1. NaLiTa2O6 (space group Fm-3m), at 2.5 GPa: r²SCAN theoretical band gap E_g 2.84 eV
2. rock-salt CV, -2% biaxial strain in the (001) plane: SCAN theoretical band gap E_g 0.00 eV; vs experiment: unstrained CV (NaCl type, Fm-3m): band gap 0 eV (a metal, no gap)
3. CoMnNiW (space group No. 69): optB86b-vdW theoretical band gap E_g 0.00 eV
4. InP, -1% biaxial strain in the (001) plane: PBE0@PBE theoretical band gap E_g 2.03 eV; vs experiment: unstrained InP (F-43m): band gap 1.34 eV (298 K)
5. BaCu₂Se₄Sn (space group No. 40), -3% biaxial strain in the (001) plane: GGA-PBE theoretical band gap E_g 0.37 eV; vs experiment: unstrained BaCu2Se4Sn (Ama2): band gap 1.72 eV (powder)
6. Au3CdSn (space group P3m1), +3.6% shear strain between [11-20] and [0001]: GGA-PBE theoretical band gap E_g 0.00 eV
7. MnN₂O₆ (space group No. 205), -1% uniaxial strain along [111]: GGA-PBEsol theoretical band gap E_g 1.25 eV
8. wurtzite BeS: HSE06@PBE theoretical band gap E_g 4.60 eV; vs experiment: BeS (F-43m): band gap 5.5 eV
9. C-type Lu₂O₇Si₂: HSE06@PBE theoretical band gap E_g 6.62 eV; vs experiment: optical gap 7.15 eV (10 K, exciton peak in synchrotron VUV luminescence excitation)
10. Ga₂InN₃ (space group No. 186): PBEsol+D3 theoretical band gap E_g 0.58 eV
11. As₃GaIn₂ (space group No. 186): PBE0 theoretical band gap E_g 0.36 eV
12. AgAuBi₂Sr₂ (space group No. 187): GGA-PBEsol theoretical band gap E_g 0.00 eV